Computed values

Compound  Symmetry  Case  lab value  Method  Remark  Result
tungsten triselenide (WSe3)  No. 221  -  -  r2SCAN  doubtful  average band velocity magnitude at EF 5.635 10⁵ m/s
In4Ga2As3Sb3  No. 38  under 6 GPa pressure  -  PBEsol  -  largest Sb–ligand distance in the first coordination shell 2.985 angstrom; change in cell volume -9.566 %
PbMgSSe  No. 25  -  -  MS2  doubtful: it includes the strain energy of another functional's geometry  E_form -0.84 eV per atom
gold (Au)  -  -  bulk modulus 165 GPa  r2SCAN  -  bulk modulus B 155 GPa
rutile niobium dioxide  -  -  -  LDA  -  average DOS within approximately ±0.2 eV of the Fermi level 0.505 states/eV per atom
Mn2SbPb  P-6m2  +2% biaxial strain in the (0001) plane, other dimensions held  -  MS2  -  magnetization M 1.75 μ_B/atom
Cu2ZnPbS4  No. 82  -  -  r2SCAN  -  E_form -0.48 eV per atom
CrMnB8  No. 12  -  -  PET-OMat-S (machine-learned potential)  -  E_form -0.27 eV per atom
Sn2WCrS8  -  freestanding sheet  -  r2SCAN  doubtful: the average over energy may be far from the value at the Fermi level itself, and can even change the other way  average DOS within approximately ±0.2 eV of the Fermi level 0.368 states/eV per atom
SiGe  No. 53  shear strain of +1.5% between the [100] and [010] directions  -  Tersoff (force field)  -  strain energy Es 0.603 meV atom⁻¹; shear component of the stress tensor 0.601 GPa
2H-CuInO2  P63/mmc  -  -  r2SCAN  -  bulk modulus B 140 GPa
BiSbSeTe2  -  freestanding sheet  -  LDA  -  calculated band gap Eg 0.62 eV
ZnAl2P2I2  No. 5  under biaxial strain of +1% in the (001) plane  -  PBE  -  largest P–ligand distance in the first coordination shell 2.327 angstrom; strain along the (001) plane normal -0.725 %
PbZnO2  P4mm  -  -  rev-vdW-DF2  doubtful  harmonic average of the effective mass of holes over crystal directions 0.870 mₑ
InBPSb  R3m  -  -  PET-OMat-S (machine-learned potential)  -  min. optical phonon freq. at Γ (imag. as negative) 70.54 cm⁻¹
open-framework Si (Si24)  Cmcm  at 2 GPa  Si (Cmcm) at ambient pressure: smallest direct gap 1.39 eV (powder, optical absorption edge)  HSE06@PBE  -  calculated smallest direct gap 1.092 eV
CdSnO2  No. 99  -  -  PBE+D3(BJ)  -  volume per atom 17.0 Å³/atom
GdBS3  No. 33  -  -  PBE+U  -  maximum spin magnetic moment on a single atom 6.870 Bohr magnetons
Sm-type lithium  -  uniaxially strained by +1% along [0001]  -  LDA  -  average DOS within approximately ±0.2 eV of the Fermi level 0.501 states/eV per atom; average band velocity magnitude at EF 7.607 10⁵ m/s
Cs2RbI3  No. 139  uniaxially strained by -1.5% along [001]  -  PBE+D3(BJ)  -  strain energy Es 1.098 meV atom⁻¹; uniaxial stress (+ tensile, − compressive) -0.438 GPa
YLaSi2O7  C2  -  -  PBEsol  -  E_form -3.27 eV per atom
D022 Pd3Ta  I4/mmm  -  -  MACE-MPA-0 (machine-learned potential)  without LO-TO splitting  highest-frequency Γ mode without LO–TO splitting 190 cm⁻¹
CoCu3  No. 166  under biaxial strain of -1.5% in the (11-20) plane  -  PBEsol  -  average DOS within approximately ±0.2 eV of the Fermi level 0.662 states/eV per atom; average band velocity magnitude at EF 4.206 10⁵ m/s; DOS spin polarization near EF -50.00 %; maximum spin magnetic moment on a single atom 1.537 Bohr magnetons; strain energy Es 4.859 meV atom⁻¹; mean in-plane stress σ∥ (positive = tensile) -4.765 GPa
TaTiWMo  No. 59  -  -  PBEsol  -  volume per atom 16.0 Å³/atom
berlinite (aluminum phosphate)  No. 154  uniaxially strained by -4.5% along [11-20]  unstrained AlPO4 (P3221): volume 12.88 Å³/atom (298 K, diffraction)  PET-OMat-S (machine-learned potential)  -  volume per atom 13.2 Å³/atom
sibirskite (CaHBO3)  -  under biaxial strain of -2% in the (001) plane  -  PBE  -  me* 0.53 mₑ
B3N2P  No. 44  -  -  LDA  -  calculated smallest direct gap 0.495 eV
PdNiGe2  No. 11  +3% (001) biaxial strain, out-of-plane dimension fixed  -  PET-OMAD-S (machine-learned potential)  -  strain energy Es 24.10 meV atom⁻¹; mean in-plane stress σ∥ (positive = tensile) 8.249 GPa
CdZnSe2  P63mc  -3% biaxial strain in the (0001) plane  -  PBEsol  without LO-TO splitting  highest-frequency Γ mode without LO–TO splitting 242 cm⁻¹
HfZr3O8  Pmm2  -  -  GLLB-SC  -  calculated band gap Eg 7.29 eV
MoSnS4  No. 187  -  -  rVV10  without LO-TO splitting  highest-frequency Γ mode without LO–TO splitting 398 cm⁻¹
silver chromium disulfide (AgCrS2)  No. 160  uniaxially strained by +0.75% along [1-100]  -  PBEsol  doubtful  me* 0.68 mₑ